Simulation summary

Calculations on Sr3PbSe2S2 [I4/mmm] with HSE06 yield a calculated energy gap of 2.10 eV.
With r²SCAN, we obtain for As₂Cu₂Sr [I4/mmm, no. 139] a width of the photon-energy interval showing hyperbolic behaviour of 0.48 eV, a C*ab of 9, a L* value of 74, a red–green coordinate a* of -6, a b* value of 6 and a smallest principal plasma frequency ħω_p of 3.36 eV.
With PBE, we obtain for LuPdZn [P6̄2m, no. 189] a D_calc of 10.06 g cm⁻³, a signed distance to the hull of all other phases (positive above) of 9 meV atom⁻¹, an atomization energy per atom of 3.72 eV/atom and a density of states at the Fermi energy of 0.72 per eV per atom.
With PBEsol, we obtain for PrPd5Cu2 [I4/mmm] a modulus of rigidity of 51 GPa and a Young's modulus of 137 GPa.
With r²SCAN, we obtain for Hg₂Na₂SbSn [P6̄m2, no. 187] a magnetic moment of 0.00 μB per atom.
Calculations on Bi₆BrNi [Cm, no. 8] with r2SCAN, from the Fermi surface yield an average unscreened plasma frequency of 2.14 eV.
With r²SCAN, we obtain for CdSbTl₆ [Fm3̄m, no. 225] a ΔEf of 0.04 eV/atom.
Calculations on BiTeI [F-43m] with HSE06 yield a calculated energy gap of 2.19 eV. In experiments on BiTeI (P3m1), the optical gap is 0.39 eV (295 K, absorption).
With a learned potential, harmonic, on a structure that the potential relaxed and DFT didn't, we obtain for AgO₄Re [Pnma, no. 62] a lowest zone-center optical phonon frequency (MLIP, imaginary shown as negative) of 28 1/cm, a ML-potential frequency of the top Gamma-point phonon excluding the LO shift of 1001 1/cm, a lowest cell-doubling zone-boundary phonon frequency (MLIP, imaginary modes shown as negative) of 16 1/cm, a MLIP minimum phonon frequency ω_min (negative if imaginary, otherwise 0) of 0 1/cm, a phonon ω_max (MLIP) of 1002 1/cm and an average phonon frequency from a machine-learning interatomic potential of 344 1/cm. In experiments on AgO4Re (I41/a), the highest zone-centre phonon is 943 cm⁻¹ (powder, Raman).
With r²SCAN, we obtain for KH2PO4 [Fdd2] a ΔEf of -1.97 eV/atom. In experiments on KH2PO4 (I-42d), the formation enthalpy is -1568.3 kJ/mol (298 K).
With r2SCAN+rVV10, we obtain for MoO₃ [Pmc2₁, no. 26] a magnetic moment of 0.00 μB per atom.
With r²SCAN, we obtain for GeS [P63mc] a calculated minimum direct band gap of 2.50 eV. Experiment gives GeS (Pnma) a smallest direct gap of 1.59 eV (single crystal, 295 K, photoreflectance).
With r²SCAN, we obtain for CaMg2Pd2 [I4/mmm] a solar absorptance of a flat surface of 29 %, a quasi-static Q_LSPR (−ε1/ε2) at 633 nm of 1.30, a reflectance (633 nm) of 74 %, a daylight transmittance at a film thickness of 10 nm of 40 %, a polarised reflectance contrast ΔR at 633 nm of 5 points and an Ep,mid/Ep,max of the three principal plasma energies of 0.82.
Calculations on BPO4 [Pc] with PBE0 yield a mean atomic volume of 10.6 Å3/atom. Measurements on BPO4 (P3121) find a volume of 9.48 Å³/atom (diffraction).
Calculations on IrRh₂Ta [P4/mmm, no. 123] with PBEsol yield a minimum eigenvalue of the electron-phonon resistivity tensor ρe-ph at 300 K of 7.71 uOhm cm, a ratio of the resistivity along the least conductive direction to that along the most conductive of 1.08, a phonon-limited electrical resistivity at 77 K from the Ziman formula of 1.04 uOhm cm, a temperature coefficient of the phonon-limited resistivity at 300 K of 0.37 % per K, a τ_Drude(300 K) of 19.9 fs and a Drude plasma frequency ωp from PBEsol of 5.51 eV.
Calculations on ScNb2As [Cmcm] with PBEsol with the coupling to phonons yield a Sommerfeld coefficient of 7.61 mJ/(mol K²).
With BEEF-vdW, we obtain for CoPRe [Pnma, no. 62] a mean atomic volume of 11.9 Å3/atom.
With PBEsol, we obtain for Li3Al2 [R-3m] a ratio of the resistivity along the least conductive direction to that along the most conductive of 1.29, a minimum eigenvalue of the electron-phonon resistivity tensor ρe-ph at 300 K of 9.09 uOhm cm, a resistivity of a square wire of width 8 nm at 300 K of 26.4 uOhm cm, a τ_Drude(300 K) of 17.6 fs, a Drude plasma frequency ωp from PBEsol of 5.33 eV and a phonon-limited electrical resistivity at 77 K from the Ziman formula of 0.96 uOhm cm.
With r2SCAN, for one domain at 0 K, we obtain for CdLi₂O₄Si [I4̄2m, no. 121] a magnitude of d33 along [001] of 0.0 pC/N.
With r²SCAN, we obtain for B₄KN₄ [P6̄m2, no. 187] a magnetic moment of 0.00 μB per atom.
With r²SCAN, we obtain for GdP₅ [P2₁/m, no. 11] a mean atomic volume of 20.7 Å3/atom. As measured, it has a volume of 20.33 Å³/atom (diffraction).
Calculations on HLaSiTc [P4/nmm, no. 129] with r²SCAN yield a ΔEf of -0.67 eV/atom.
With r2SCAN+rVV10, we obtain for BO₃Y [R3̄c, no. 167] a magnetic moment of 0.00 μB per atom.
Calculations on AsISe [P2₁/c, no. 14] with r2SCAN+rVV10 with independent particles and r2SCAN+rVV10's gap yield an ε∞ (IPA) of 10.34 and a polarization anisotropy of the absorption onset of 0.27 eV.